crystal & space group & method & cell volume per atom [A^3/atom] & measured \\
\hline
Ca2ZnN2 & I4/mmm & PET-OMAD-S (machine-learned potential) & 15.6 & volume 16.26 Å³/atom (diffraction) \\
orthorhombic Th4N2Bi2SO & C222, #21 & LAK & 24.5 & - \\
monoclinic Ta4Pt4Si3Ge & Cm, #8 & SOGGA & 15.2 & - \\
Rb2CaSn & Cmcm & optB88-vdW & 48.7 & - \\